## ordered Sn₀.₁Si₀.₉ (R3m, No. 160)
MACE-MPA-0 (machine-learned potential) results
remark: without LO-TO splitting
highest zone-center phonon: 422 cm⁻¹

## Ti₃WSi₃Ge (Pm, No. 6)
PET-OMat-S (machine-learned potential) results
volume: 15.2 Å³ per atom

## MoReLi₁₂N₈ (P4̄m2, No. 115)
PET-OMat-S (machine-learned potential) results
bulk modulus: 78 GPa

## YScN₂ (P4/mmm, No. 123)
LDA results
shear modulus (Hill average): 147.7 GPa
Young's modulus (Hill average): 354.9 GPa
elastic constant C11: 391.0 GPa
elastic constant C12: 107.2 GPa
elastic constant C13: 94.40 GPa
elastic constant C33: 409.2 GPa

## TaYLi₄O₆ (C2, No. 5), uniaxial [100] strain of +2.4%, laterally clamped
PBEsol results
electron effective mass: 0.85 electron masses

## BiPd (Pm-3m)
r2SCAN results
calculated band gap: 0.00 eV
expt.: BiPd (orthorhombic, Cmc21): band gap 0 eV (a metal, no gap)

## alpha-CsCl (Pm3̄m, No. 221), (111) plane strained biaxially by +1.5%
PBE results
lowest optical phonon at the zone centre (negative if imaginary): 65.28 cm⁻¹
mean electronic relative permittivity: 2.724
expt.: unstrained CsCl (Pm-3m): electronic permittivity 2.6 (table mostly at 300 K)

## HfTi₂PbO₆ (P4/mmm, No. 123)
MACE-MPA-0 (machine-learned potential) results
remark: without LO-TO splitting
highest zone-center phonon: 750 cm⁻¹

## Mo3Sb7 (Im-3m)
PW91 results
remark: doubtful
density of states within about 0.4 eV of the Fermi level: 0.723 states/eV per atom

## GaTlAs₂ (P4/mmm, No. 123)
PET-MAD-S 1.6 (machine-learned potential) results
remark: without LO-TO splitting
highest zone-center phonon: 271 cm⁻¹

## MoTa (R3̄m, No. 166)
PBEsol results
volume: 16.3 Å³ per atom

## NiCr₃Sb₄ (P3̄m1, No. 164)
LAK results
density of states within about 0.2 eV of the Fermi level: 0.314 states/eV per atom
spin polarisation near the Fermi level: 64.11 %
largest spin moment on one atom: 3.531 μB

## ZnCl₂ (R3̄m, No. 166)
GW (G0W0@PBE) results
calculated smallest direct gap: 6.372 eV

## Mn₃GeC (Pm3̄m, No. 221)
PBE results
formation energy: -0.11 eV per atom

## Co₃Rh₂Ru (P3m1, No. 156)
LDA results
calculated band gap: 0.00 eV

## AgCu2Ge (F-43m), at 6 GPa
WC results
density of states within about 0.2 eV of the Fermi level: 0.221 states/eV per atom
mean Fermi velocity: 10.42 10⁵ m/s

## ordered Ta₁.₅Nb₀.₅O₅ (Pm, No. 6), uniaxial strain ∥ [010]: +0.5%
PBE results
longest distance from Nb to its first shell of neighbours: 2.255 Å
mean transverse strain: -0.044 %

## ordered Sn₀.₅Ge₂.₅N₄ (R3̄m, No. 166)
PBEsol results
calculated band gap: 0.98 eV

## ordered Ga₁.₅Al₀.₅O₃ (Cm, No. 8)
GLLB-SC results
calculated smallest direct gap: 4.913 eV
expt.: Ga1.5Al0.5O3 (alloy, monoclinic beta, C2/m): band gap 5.15 eV (film, XPS energy loss onset)

## FeBr₂, 2D sheet
LDA results
density of states within about 0.2 eV of the Fermi level: 0.840 states/eV per atom
spin polarisation near the Fermi level: -99.98 %
largest spin moment on one atom: 3.412 μB

## WP (P6̄m2, No. 187)
PBE results
volume: 14.7 Å³ per atom
expt.: WP (Pnma): volume 14.39 Å³/atom (diffraction)

## CrAsO₄ (Cmcm, No. 63)
LDA results
remark: not the ground state
volume: 10.6 Å³ per atom

## V3Mn3Sn2 (Pm), +2% uniaxial strain along [010], other dimensions held
LDA results
magnetic moment: 0.38 μB per atom

## ordered Zr₀.₂₅Ti₀.₇₅Si (Pm, No. 6), (001) plane strained biaxially by +0.75%
PBEsol results
longest distance from Si to its first shell of neighbours: 2.846 Å
strain normal to the (001) plane: -0.640 %

## Al₂InAs₂Sb (Cm, No. 8)
MACE-MPA-0+D3(BJ) (machine-learned potential) results
remark: without LO-TO splitting
highest zone-center phonon: 351 cm⁻¹

## β-GaS (P63/mmc)
LDA results
bulk modulus: 38 GPa
expt.: bulk modulus 37 GPa

## ScTeCl, 2D sheet, -1% uniaxial strain along the shortest lattice vector
r2SCAN+rVV10 results
ionization energy: 7.27 eV

## Zn₄CdS₄Te (R3m, No. 160), (0001) plane strained biaxially by -1%
PBE results
volume: 22.8 Å³ per atom

## ordered Zr₀.₅Ti₀.₅O₂ (Cmmm, No. 65)
PBEsol results
remark: doubtful
electron effective mass: 0.91 electron masses

## FePd₂LiO₄ (C2/m, No. 12), (010) plane strained biaxially by +2%
PBEsol results
volume: 10.4 Å³ per atom

## AlGa₂As₃ (P3m1, No. 156), uniaxial strain ∥ [112̄0]: +2%
PBE results
calculated band gap: 0.56 eV

## wurtzite AlSb (P6₃mc, No. 186)
HSE06@PBE results
calculated smallest direct gap: 1.597 eV
expt.: AlSb (zincblende, F-43m): smallest direct gap 2.22 eV